Calculated properties

CoZrO3 (space group R-3, no. 148) by HSE06 -> volumetric mass density 5.658 g/cm^3, mean distance to the closest neighbouring atom 2.039 angstrom, lattice parameter along the a axis 5.355 angstrom, c-axis lattice parameter 14.05 angstrom, mean bond length between the Co site and its 6 nearest neighbours 2.155 angstrom
LaPt2As (space group I-42d) by r2SCAN -> volumetric mass density 10.17 g/cm^3, mean distance to the closest neighbouring atom 2.549 angstrom, lattice parameter along the a axis 5.034 angstrom, c-axis lattice parameter 15.57 angstrom, mean bond length between the La site and its 12 nearest neighbours 3.487 angstrom
MgPd5Hg2 (space group I4/mmm) by r2SCAN -> volumetric mass density 12.15 g/cm^3, mean distance to the closest neighbouring atom 2.759 angstrom, lattice parameter along the a axis 4.293 angstrom, c-axis lattice parameter 14.21 angstrom, mean bond length between the Hg site and its 12 nearest neighbours 2.902 angstrom
rubidium hexafluorosilicate (space group Fm-3m, no. 225) by PBEsol -> volumetric mass density 3.508 g/cm^3, mean distance to the closest neighbouring atom 1.996 angstrom, lattice parameter along the a axis 8.399 angstrom, mean bond length between the Rb site and its 12 nearest neighbours 2.995 angstrom [expt.: density = 3.332 g/cm³, a = 8.44 Å (powder, Debye-Scherrer X-ray diffraction)]
Pb3SSeTe (space group P3m1, no. 156) by PBEsol -> volumetric mass density 8.202 g/cm^3, mean distance to the closest neighbouring atom 3.035 angstrom, lattice parameter along the a axis 4.346 angstrom, c-axis lattice parameter 10.65 angstrom, mean bond length between the Pb site and its 6 nearest neighbours 3.076 angstrom
Ti2Si3 (space group P-4c2, no. 116) by r2SCAN -> volumetric mass density 3.576 g/cm^3, mean distance to the closest neighbouring atom 2.459 angstrom, lattice parameter along the a axis 5.882 angstrom, c-axis lattice parameter 9.665 angstrom, avg. 1NN shell distance (Ti site) 2.683 angstrom
PN2F5 (space group Immm) by HSE06+D3 -> volumetric mass density 2.144 g/cm^3, mean distance to the closest neighbouring atom 1.473 angstrom, lattice parameter along the a axis 3.558 angstrom, mean bond length between the P site and its 6 nearest neighbours 1.633 angstrom
Nb5Te2 (space group I4/mmm, no. 139) by r2SCAN+D3(BJ) -> volumetric mass density 8.195 g/cm^3, mean distance to the closest neighbouring atom 2.866 angstrom, lattice parameter along the a axis 3.441 angstrom, c-axis lattice parameter 24.63 angstrom, avg. 1NN shell distance (Nb site) 3.072 angstrom
MnRu (space group Imma, no. 74) by r2SCAN -> volumetric mass density 9.418 g/cm^3, mean distance to the closest neighbouring atom 2.590 angstrom, lattice parameter along the a axis 3.030 angstrom, unit-cell parameter b 4.199 angstrom, c-axis lattice parameter 8.646 angstrom, mean bond length between the Mn site and its 8 nearest neighbours 2.625 angstrom
V2MnPd9 (space group P4/mmm, no. 123) by r2SCAN -> volumetric mass density 10.54 g/cm^3, mean distance to the closest neighbouring atom 2.701 angstrom, lattice parameter along the a axis 3.868 angstrom, c-axis lattice parameter 11.73 angstrom, mean bond length between the V site and its 12 nearest neighbours 2.732 angstrom
Cd2NF (space group Fd-3m, no. 227) by r2SCAN -> volumetric mass density 7.339 g/cm^3, mean distance to the closest neighbouring atom 2.388 angstrom, lattice parameter along the a axis 9.773 angstrom, mean bond length between the Cd site and its 6 nearest neighbours 2.449 angstrom
gadolinium aluminum garnet (space group Ia-3d, no. 230) by PBEsol -> volumetric mass density 6.015 g/cm^3, mean distance to the closest neighbouring atom 1.875 angstrom, lattice parameter along the a axis 12.08 angstrom, avg. 1NN shell distance (Al site) 1.853 angstrom [expt.: density = 5.97 g/cm³ (garnet, theoretical (X-ray) density), a = 12.12 Å (garnet)]
La2FePdGe4 (space group Amm2, no. 38), spins alternating (100) planes by r2SCAN -> volumetric mass density 7.334 g/cm^3, mean distance to the closest neighbouring atom 2.643 angstrom
Ru2Mo2Si3Ge (space group P4mm, no. 99) by r2SCAN -> volumetric mass density 8.526 g/cm^3, mean distance to the closest neighbouring atom 2.562 angstrom, lattice parameter along the a axis 2.958 angstrom, c-axis lattice parameter 12.26 angstrom
Nb4Al3 (space group I4/mmm, no. 139) by r2SCAN -> volumetric mass density 6.176 g/cm^3, mean distance to the closest neighbouring atom 2.801 angstrom, lattice parameter along the a axis 3.431 angstrom, c-axis lattice parameter 20.68 angstrom, mean bond length between the Nb site and its 9 nearest neighbours 2.833 angstrom
P3Se3O2 (space group I4/mmm, no. 139) by r2SCAN+D3(BJ) -> volumetric mass density 4.694 g/cm^3, mean distance to the closest neighbouring atom 2.192 angstrom, lattice parameter along the a axis 3.526 angstrom, c-axis lattice parameter 41.18 angstrom, avg. 1NN shell distance (P site) 2.218 angstrom
CrGa (space group Fd-3m, no. 227) by r2SCAN -> volumetric mass density 6.973 g/cm^3, mean distance to the closest neighbouring atom 2.660 angstrom, lattice parameter along the a axis 6.144 angstrom, mean bond length between the Ga site and its 8 nearest neighbours 2.660 angstrom
GeSnSTe (space group P4/mmm, no. 123) by r2SCAN -> volumetric mass density 5.525 g/cm^3, mean distance to the closest neighbouring atom 2.922 angstrom, lattice parameter along the a axis 4.249 angstrom, c-axis lattice parameter 5.843 angstrom, mean bond length between the Ge site and its 6 nearest neighbours 2.977 angstrom
PbCdSn2S4 (space group Imma, no. 74) by r2SCAN -> volumetric mass density 5.913 g/cm^3, mean distance to the closest neighbouring atom 2.854 angstrom, lattice parameter along the a axis 8.155 angstrom, unit-cell parameter b 8.177 angstrom, c-axis lattice parameter 11.54 angstrom, mean bond length between the S site and its 6 nearest neighbours 2.888 angstrom
V5CoPb2 (space group P-4m2, no. 115) by r2SCAN -> volumetric mass density 9.963 g/cm^3, mean distance to the closest neighbouring atom 2.515 angstrom, lattice parameter along the a axis 4.927 angstrom, c-axis lattice parameter 4.998 angstrom, mean bond length between the Pb site and its 12 nearest neighbours 2.773 angstrom
Li5PO (space group P4/mmm) by HSE06 -> volumetric mass density 1.772 g/cm^3, mean distance to the closest neighbouring atom 2.258 angstrom, lattice parameter along the a axis 3.704 angstrom, c-axis lattice parameter 5.578 angstrom, mean bond length between the O site and its 8 nearest neighbours 2.163 angstrom
CsRbO8BrCl (space group R3m) by HSE06 -> volumetric mass density 3.199 g/cm^3, mean distance to the closest neighbouring atom 1.803 angstrom, lattice parameter along the a axis 5.913 angstrom, c-axis lattice parameter 23.75 angstrom, mean bond length between the Rb site and its 6 nearest neighbours 2.986 angstrom
wurtzite zinc telluride, started as wurtzite by r2SCAN -> volumetric mass density 5.604 g/cm^3, mean distance to the closest neighbouring atom 2.647 angstrom, lattice parameter along the a axis 4.313 angstrom, c-axis lattice parameter 7.100 angstrom, shortest interatomic distance involving Zn 2.647 angstrom [expt.: a = 4.31, c = 7.09 Å (wurtzite, 298 K); ZnTe (zincblende, F-43m): density = 5.636 g/cm³]
Zr4PtIn2Ga (space group P4/mmm, no. 123) by r2SCAN -> volumetric mass density 8.848 g/cm^3, mean distance to the closest neighbouring atom 2.950 angstrom
SiO2 (space group I41/amd) by PBEsol -> volumetric mass density 3.844 g/cm^3, mean distance to the closest neighbouring atom 1.766 angstrom, lattice parameter along the a axis 3.501 angstrom, c-axis lattice parameter 8.471 angstrom, mean bond length between the Si site and its 6 nearest neighbours 1.779 angstrom [expt.: SiO2 (hexagonal): density = 2650 kg/m³ (298 K)]
HfZn (space group P4/nmm, no. 129) by PBEsol -> volumetric mass density 11.54 g/cm^3, mean distance to the closest neighbouring atom 2.767 angstrom, lattice parameter along the a axis 3.009 angstrom, c-axis lattice parameter 7.748 angstrom, mean bond length between the Zn site and its 14 nearest neighbours 2.994 angstrom
Cr2P2O7 (space group C2/m) by r2SCAN -> volumetric mass density 3.598 g/cm^3, mean distance to the closest neighbouring atom 1.611 angstrom, lattice parameter along the a axis 7.016 angstrom, unit-cell parameter b 8.429 angstrom, c-axis lattice parameter 4.569 angstrom, β angle of the conventional unit cell 108.3 degrees
Cd3Be2Se5 (space group Imm2) by PBEsol -> volumetric mass density 5.410 g/cm^3, mean distance to the closest neighbouring atom 2.376 angstrom, lattice parameter along the a axis 3.971 angstrom, unit-cell parameter b 20.57 angstrom, c-axis lattice parameter 5.638 angstrom, mean bond length between the Be site and its 4 nearest neighbours 2.283 angstrom
PtAu2AgIn2 (space group R3m, no. 160) by r2SCAN -> volumetric mass density 12.07 g/cm^3, mean distance to the closest neighbouring atom 2.750 angstrom, lattice parameter along the a axis 4.168 angstrom, c-axis lattice parameter 25.42 angstrom, mean bond length between the Pt site and its 7 nearest neighbours 2.792 angstrom
HgMg2S3 (space group P3m1, no. 156) by HSE06 -> volumetric mass density 4.024 g/cm^3, mean distance to the closest neighbouring atom 2.468 angstrom, lattice parameter along the a axis 4.073 angstrom, c-axis lattice parameter 9.919 angstrom, mean bond length between the Hg site and its 4 nearest neighbours 2.544 angstrom
MnBO3 (space group R-3c) by PBEsol -> volumetric mass density 4.265 g/cm^3, mean distance to the closest neighbouring atom 1.512 angstrom, lattice parameter along the a axis 4.608 angstrom, c-axis lattice parameter 14.45 angstrom, mean bond length between the Mn site and its 6 nearest neighbours 2.016 angstrom
FeV2TeSe5 (space group Cm, no. 8) by rVV10 -> volumetric mass density 5.804 g/cm^3, mean distance to the closest neighbouring atom 2.479 angstrom, lattice parameter along the a axis 12.94 angstrom, unit-cell parameter b 3.299 angstrom, c-axis lattice parameter 10.22 angstrom, β angle of the conventional unit cell 116.9 degrees